Calculated properties

According to r²SCAN+rVV10, CaCs2SSe3Zn2 (space group Cm, monoclinic) has a formation energy per atom of -1.44 eV per atom.
At the OFR2 level, sodium lutetium sulfide (space group R-3m, rhombohedral) ((0001) biaxial strain, ε = -3%) shows an atomic volume of 20.2 Å³ per atom. Experiment gives unstrained NaLuS2 (R-3m) a volume of 21.49 Å³/atom (293 K, diffraction).
At the DFT (LDA) level, CuScSiTe4 (space group I-4, tetragonal) shows a calculated energy gap of 0.62 eV.
According to DFT-PBEsol, wurtzite-derived Mg2N3P ((100) biaxial strain, ε = +1%) has an energy relative to the unstrained structure of 1.798 meV per atom and a mean in-plane stress (negative in compression) of 2.813 GPa.
At the hybrid DFT (HSE06) level, GaGe3Ni4 (space group Im-3m, cubic) shows an average DOS within approximately ±0.2 eV of the Fermi level of 0.240 states/eV per atom, a Voigt–Reuss–Hill shear modulus of 19.76 GPa, a Hill-averaged Young's modulus of 56.88 GPa, an elastic stiffness constant C11 of 180.2 GPa, an elastic stiffness constant C12 of 144.9 GPa and an elastic stiffness constant C44 of 21.29 GPa.
At the DFT (r2SCAN) level, AsGa3InN3 (space group Cm, monoclinic) shows a unit-cell edge length a of 12.72 Å, a unit-cell edge length b of 3.511 Å, a lattice constant c of 5.995 Å, a calculated density of 6.109 g/cm^3, a ⟨d_NN⟩ of 2.058 Å and a conventional unit cell angle β of 116.4 degrees.
According to hybrid DFT (HSE06), half-Heusler PtSbSc has a calculated direct gap E_g,dir of 1.377 eV.
At the DFT-PBEsol level, Cu4GaSc (space group F-43m, cubic) shows a longitudinal wave speed c_L in a polycrystal of 5.363 km/s, a transverse elastic wave velocity in the polycrystal of 2.878 km/s and a θ_D^el of 403.1 K.
According to r²SCAN+rVV10, HfPt5 (space group P2/m, monoclinic) has an average DOS within approximately ±0.4 eV of the Fermi level of 0.704 states/eV per atom.
At the HSE03 level, PdCu3 (space group I4/mmm) shows a calculated energy gap of 0.00 eV. When PdCu3 (Fm-3m) is measured, the band gap is 0 eV (a metal, no gap).
At the DFT-PBEsol level, O5SSbScZn2 (space group P1, triclinic) shows an atomic volume of 12.4 Å³ per atom.
According to HSE06+D3(BJ), VWSe3Te (space group P3m1) (on the lattice of TaWSe3Te) (remark: doubtful) has a calculated energy gap of 0.38 eV.
According to SOGGA, ordered Cs0.5K0.5InPb (space group P4mm, tetragonal) has a lowest zone-center optical phonon frequency (negative if imaginary) of 31.39 cm-1.
According to HSEsol, InGaBP3 (space group Imm2) (on the lattice of InGaBAs3) has a calculated direct gap E_g,dir of 1.091 eV.
At the DFT (r2SCAN) level, cadmium oxide (space group Fm-3m, cubic) ([001] axis strained uniaxially by -1.6%) (remark: without LO-TO splitting) shows a highest-frequency Γ mode without LO–TO splitting of 309 cm-1. Experiment gives unstrained CdO (rocksalt, Fm-3m) a highest zone-centre phonon of 262 cm⁻¹ (infrared measurements).
According to DFT-PBEsol, Cu2PbS4Zn (space group I-42m, tetragonal) has a formation energy per atom of -0.39 eV per atom.
At the MS1 level, CuPtF6 (space group R-3) shows a total magnetic moment per atom of 0.12 Bohr magnetons per atom.
According to r²SCAN+D3(BJ), P2Te5 (space group C2/m, monoclinic) has a formation energy per atom of 0.14 eV per atom.
At the HSE06+D3 level, CNH6F (space group R3m, rhombohedral) ((0001) biaxial strain, ε = +0.5%) shows a unit-cell edge length a of 4.390 Å, a calculated density of 1.149 g/cm^3, a ⟨d_NN⟩ of 1.127 Å, a shortest F nearest-neighbour distance of 1.600 Å, a longest center-to-vertex distance in the F coordination polyhedron of 1.600 Å and an out-of-plane strain normal to (0001) of -0.521 %.
At the DFT (r2SCAN) level, BaCu2Se2 (space group P-3m1, trigonal) shows a lowest zone-center optical phonon frequency (negative if imaginary) of 41.25 cm-1.
According to SevenNet-l3i5 (machine-learned potential), CaO8Zn7 (space group P3m1, trigonal) ((10-10) biaxial strain, ε = +0.75%) has an atomic volume of 13.1 Å³ per atom.
According to WC, lanthanum silver oxysulfide (space group Cmme, orthorhombic) has an atomic volume of 19.1 Å³ per atom. When LaAgOS (P4/nmm) is measured, the volume is 18.74 Å³/atom (diffraction).
According to CHGNet 0.3.0 (machine-learned potential), NbTa (space group Cmmm) has an atomic volume of 18.4 Å³ per atom.
At the PBEsol+DMFT level, CoFe3Mn2 (space group P4/mmm, tetragonal) shows a maximum dynamically screened moment of a d shell in the paramagnetic state of 0.824 μB, a largest instantaneous d-electron local moment of 2.170 μB and a quasiparticle mass enhancement factor m*/m_b of 1.961.
According to DFT-PBEsol, CaSnO3 (space group Cmcm) (+1% uniaxial strain along [100]) has an atomic volume of 12.2 Å³ per atom. Experimentally, unstrained CaSnO3 (Pm-3m) has a volume of 10.97 Å³/atom (diffraction).
At the DFT (LDA) level, tetragonal silicon disulfide (applied [110]–[001] shear of +1.12%) shows a calculated energy gap of 2.56 eV.
According to HISS, Nb2Ru (space group P-3m1) (at 4 GPa) has a calculated energy gap of 0.00 eV.
At the WC level, ordered PbSnS0.5Se1.5 (space group Pmm2, orthorhombic) (+1.5% strain along the [010] axis, no transverse cell relaxation) shows an energy relative to the unstrained structure of 2.550 meV per atom and a uniaxial stress (+ tensile, − compressive) of 1.954 GPa.
At the r²SCAN+rVV10 level, HfMoTiZn (space group F-43m, cubic) shows an atomic volume of 16.7 Å³ per atom.
At the PET-MAD-S 1.6 (machine-learned potential) level, ordered Zn0.2Cd0.8Se (space group R3m, rhombohedral) shows a B_0 of 50 GPa.
At the SOGGA11 level, Ti3Ir2AuGa2Al (space group Amm2) shows an average DOS within approximately ±0.2 eV of the Fermi level of 0.508 states/eV per atom.
At the DFT (r2SCAN) level, ordered SrS0.8Se0.2 (space group C2/m, monoclinic) shows a calculated energy gap of 2.81 eV.